DFT results

Tersoff (force field) predicts that wurtzite Si0.5Ge0.5 [P6_3mc] has an energy relative to the R3m phase of -1.85 meV atom⁻¹. PET-MAD-S 1.6 (machine-learned potential) gives the indium scandium aluminum nitride InScAl4N6 [P3m1] (remark: without LO-TO splitting) a maximum zone-center phonon frequency (no LO-TO splitting) of 841 cm^-1. r²SCAN gives the lead mercury selenide PbHgSe2 [P4/mmm] (at 1.5 GPa) a DOS within ~0.2 eV of E_F of 0.229 states/eV per atom and a mean Fermi speed of 6.998 10⁵ m/s. GLLB-SC gives B1 Ga2 P3 [Imm2] a calculated minimum direct band gap of 1.782 eV. GFN1-xTB (tight binding) predicts that the niobium tungsten selenide NbW3Se8 [P-6m2] has a bulk modulus K of 54 GPa. GGA-PBEsol gives K2TaSbO6 [Fm-3m] (remark: doubtful) a m_h* (harmonic average over directions) of 1.323 m0. GGA-PBEsol gives MnFePd6 [Fm-3m] (+3% biaxial strain in the (001) plane, other dimensions held) (remark: doubtful) a spin polarization around the Fermi energy of -26.26 %. HSEsol gives brucite-type H2CoO2 (-1.5% biaxial strain in the (0001) plane) a magnetic moment per atom of 0.60 μB per atom. GGA-PBEsol predicts that ordered Hf0.5Zr0.5GeO4 [P422] (+1.2% biaxial strain in the (001) plane) has a volume of 10.3 Å^3/atom. HSE06@PBE predicts that ordered Sr0.25Ca0.75O [C2/m] has a calculated bandgap of 5.41 eV. PET-MAD-S 1.6 (machine-learned potential) gives titanium carbide [P6_3/mmc] a volume of 12.2 Å^3/atom. Experiment gives TiC (Fm-3m) a volume of 10.13 Å³/atom (diffraction). HSE predicts that calcium bromide chloride [P2/m] (-2.4% biaxial strain in the (001) plane) has a calculated minimum direct band gap of 6.176 eV.